DFT results

According to DFT (r2SCAN), Mg2CoRuSb2 (Ibam, orthorhombic) has a largest spin moment within a sphere of 0.91 μB.
According to DFT (r2SCAN), CeRhSb (Pnma, orthorhombic) has a largest spin moment within a sphere of 0.85 μB and a best other order less best altermagnet of -6.5 meV per magnetic atom.
At the DFT (r2SCAN) level, CaLa4Mg (P4/mmm, tetragonal) shows a largest spin moment within a sphere of 0.07 μB.
According to r²SCAN+U, Ra2NiWO6 (Fm-3m, cubic) has a largest spin moment within a sphere of 1.74 μB.
According to DFT (r2SCAN), SrMg2ReN4 (Pmn21, orthorhombic) has a largest spin moment within a sphere of 0.34 μB and a best other order less best altermagnet of -21 meV per magnetic atom.
At the r²SCAN+rVV10 level, K2TlNpSe4 (P2/m, monoclinic) shows a largest spin moment within a sphere of 3.43 μB.
According to DFT (r2SCAN), Sc3As (I-4) has a largest spin moment within a sphere of 0.24 μB, a mean spin splitting in the top 1 eV of filled states of 0.035 eV, a mean spin splitting in the bottom 1 eV of empty states of 0.035 eV, a largest spin polarisation of a current of 17 % and a best other order less best altermagnet of -10 meV per magnetic atom.
As measured, LaMnSbO (P4/nmm) has an ordered moment of 3.45 μB (for Mn, 1.5 K, neutron powder diffraction). At the DFT (r2SCAN) level, LaMnSbO (P4/nmm) shows a largest spin moment within a sphere of 4.07 μB.
At the DFT (r2SCAN) level, SrCo2Zn9 (I41/amd, tetragonal) shows a largest spin moment within a sphere of 1.52 μB, a mean spin splitting in the top 1 eV of filled states of 0.060 eV, a mean spin splitting in the bottom 1 eV of empty states of 0.085 eV and a best other order less best altermagnet of 12 meV per magnetic atom.
According to DFT (r2SCAN), Rh2Pt9Zn (P4/mmm) has a largest spin moment within a sphere of 0.54 μB.
According to r²SCAN+rVV10, CrTaSe4 (P2/m) has a largest spin moment within a sphere of 2.78 μB.
At the DFT (r2SCAN) level, TiFe5Al4 (P4/mmm, tetragonal) shows a largest spin moment within a sphere of 2.29 μB.
When MnAl (τ, P4/mmm) is measured, the ordered moment is 1.94 μB (for Mn). At the DFT (r2SCAN) level, MnAl (manganese aluminum) (Pmma, orthorhombic) shows a largest spin moment within a sphere of 3.32 μB.
At the r²SCAN+U level, Rb2CuFeCl6 (Fm-3m) shows a largest spin moment within a sphere of 3.91 μB.
At the DFT (r2SCAN) level, Mn6Ni16P7 (Fm-3m, cubic) shows a largest spin moment within a sphere of 3.81 μB and a best other order less best altermagnet of -75 meV per magnetic atom.
At the r²SCAN+U level, CaV2(PO4)3 (C2) shows a largest spin moment within a sphere of 1.51 μB and a best other order less best altermagnet of -1.9 meV per magnetic atom.
At the DFT (r2SCAN) level, Mg4Co2In5 (P2/m, monoclinic) shows a largest spin moment within a sphere of 1.61 μB.
At the r²SCAN+rVV10 level, K2LaCeTe4 (P2/m) shows a largest spin moment within a sphere of 1.05 μB.
According to DFT (r2SCAN), GaTi2V2Se8 (Imm2, orthorhombic) has a largest spin moment within a sphere of 1.90 μB and a best other order less best altermagnet of -161 meV per magnetic atom.
At the DFT (r2SCAN) level, Cr2C (dichromium carbide) (Pnma, orthorhombic) shows a largest spin moment within a sphere of 1.31 μB and a best other order less best altermagnet of -53 meV per magnetic atom.
At the DFT (r2SCAN) level, Fe3Ir5 (Cmmm) shows a largest spin moment within a sphere of 3.24 μB.
According to DFT (r2SCAN), Sc8Co2In (Imm2, orthorhombic) has a largest spin moment within a sphere of 1.17 μB and a best other order less best altermagnet of -9.3 meV per magnetic atom.
According to r²SCAN+rVV10, C14H11GdN2O11 (P-1, triclinic) has a largest spin moment within a sphere of 6.90 μB.
At the r²SCAN+rVV10 level, MnGeOSe (P4/nmm, tetragonal) shows a largest spin moment within a sphere of 3.77 μB.
According to r²SCAN+U, Cs7Cu6F19 (P21/c, monoclinic) has a largest spin moment within a sphere of 0.78 μB and a best other order less best altermagnet of -0.8 meV per magnetic atom.
At the DFT (r2SCAN) level, Sc2Co2Ga (Immm) shows a largest spin moment within a sphere of 0.88 μB.
According to DFT (r2SCAN), PtAu(SO4)2 (C2/m) has a largest spin moment within a sphere of 0.53 μB.
According to r²SCAN+rVV10, MnAlTe4 (P2/m, monoclinic) has a largest spin moment within a sphere of 3.50 μB.
At the r²SCAN+U level, RbFeAs2O7 (P-1, triclinic) shows a largest spin moment within a sphere of 4.06 μB.
At the DFT (r2SCAN) level, Ca3MnSc3Se8 (R-3m) shows a largest spin moment within a sphere of 4.44 μB.
At the DFT (r2SCAN) level, CrMn2InN (P4/mmm, tetragonal) shows a largest spin moment within a sphere of 3.20 μB.
According to DFT (r2SCAN), Sc3ZrSn (P21/m, monoclinic) has a largest spin moment within a sphere of 0.31 μB.